First-principles data

Ca$_3$Ga$_2$O$_6$ in I4/mmm by DFT-PBEsol → median optical transition energy 8.161 eV
B6As5Sb in Pm, -2% biaxial strain in the (100) plane by hybrid DFT (HSE06) → average electron effective mass 0.29 m_e
Mg$_4$Mn$_3$S$_6$Se in R3m, with the lattice vectors of Mg$_4$Hg$_3$S$_6$Se by DFT (r2SCAN) → total magnetic moment per atom 1.07 μB per atom
B20 chromium monogermanide in P2$_1$3, pressurized to 9 GPa by DFT-PBEsol → lattice parameter a 4.629 angstrom, crystallographic density D$_x$ 8.346 g/cc, mean nearest-neighbour distance 2.347 angstrom, shortest Cr–X distance (X in the first shell) 2.347 angstrom, longest Cr–X distance (X = first-shell neighbor) 2.840 angstrom, change in cell volume -4.485 %; vs experimental value: CrGe (P213) at ambient pressure: a = 4.796 Å (single crystal, powder X-ray diffraction)
SiNH$_6$F in R3m by HSE06+D3 → computed E$_g$ (direct) 6.641 eV, median optical transition energy 12.06 eV
cesium uranyl bromide in C2/m by BEEF-vdW → Voigt–Reuss–Hill shear modulus 3.78 GPa, VRH-averaged elastic modulus E 10.19 GPa, ν$_{VRH}$ 0.346, polycrystalline longitudinal elastic wave velocity v$_l$ 1.925 km/s, transverse wave speed c$_T$ in a polycrystalline solid 0.933 km/s
FeCo$_2$Al in P4/mmm by rMS-RPBEl → total magnetic moment per atom 1.24 μB per atom; vs experimental value: FeCo2Al (Heusler, Fm-3m): saturation moment per atom 1.3 μB
SnGeO$_2$ in Pc, +1% (010) biaxial strain by hybrid DFT (HSE06) → computed E$_g$ (direct) 2.666 eV, median optical transition energy 5.583 eV
YAu2Zn5 in Immm, +1.5% biaxial strain in the (001) plane by r2SCAN-L → DOS near E$_F$ (about ±0.2 eV) 0.378 states/eV per atom
TaPt$_7$ in C2/m by EAM (force field) (remark: without LO-TO splitting) → top zone-centre optical mode 160 cm⁻¹
Ir$_2$NiCuAl$_6$ in Amm2, pressurized to 5 GPa by DFT (r2SCAN) → lattice parameter a 4.364 angstrom, unit cell dimension b 4.365 angstrom, unit-cell parameter c 13.81 angstrom, crystallographic density D$_x$ 8.438 g/cc, mean nearest-neighbour distance 2.525 angstrom, shortest Ni–X distance (X in the first shell) 2.482 angstrom
In$_2$Ga$_2$AlSb$_5$ in I$\bar{4}$m2 by PET-OMat-S+D3(BJ) (machine-learned potential) → V/N 31.2 Å^3/atom